First-principles data

In2AlBN4 (I-4), +2% uniaxial strain along [110], other dimensions held by PBEsol+D3(BJ) -> theoretical bandgap energy 1.5 eV
AlCo2Ta (Fm-3m, cubic), -2.25% [110] uniaxial strain, lateral dimensions fixed by DFT-HSE06 -> net magnetic moment μ 0.5 μB per atom; vs measured: unstrained AlCo2Ta (Fm-3m): saturation moment per atom 0.375 μB
N2SnSr (I-42d, tetragonal) by DFT-r2SCAN -> electron band mass 0.25 m0
BiGeLu (Cmcm, orthorhombic) by DFT-HSE06 -> electronic density of states near the Fermi level (within about 0.2 eV) 0.354 states/eV per atom
Cl3GeH4N (R3, rhombohedral) by evGW@r²SCAN -> theoretical E_g (direct) 5.645 eV
Ti2BN (Cmcm), +1.5% shear strain between [100] and [010] by DFT-r2SCAN -> mean nearest-neighbor separation 1.954 Å, shortest Ti–neighbor distance in the first coordination shell 2.002 Å, largest Ti–ligand distance in the first coordination shell 2.175 Å
Ba4CaTe5 (I4/mmm, tetragonal), +0.8% (110) biaxial strain by DFT-PBEsol -> elastic strain energy 1.348 meV atom⁻¹, mean in-plane stress σ_∥ (positive = tensile) 0.661 GPa
SSe3Te2Zr3 (P3m1, trigonal) by r²SCAN+D3(BJ) -> density ρ 5.494 g/cc, mean nearest-neighbor separation 2.707 Å, length of lattice vector a 3.826 Å, c 19.03 Å, average distance from the Zr site to its 6 nearest neighbors 2.740 Å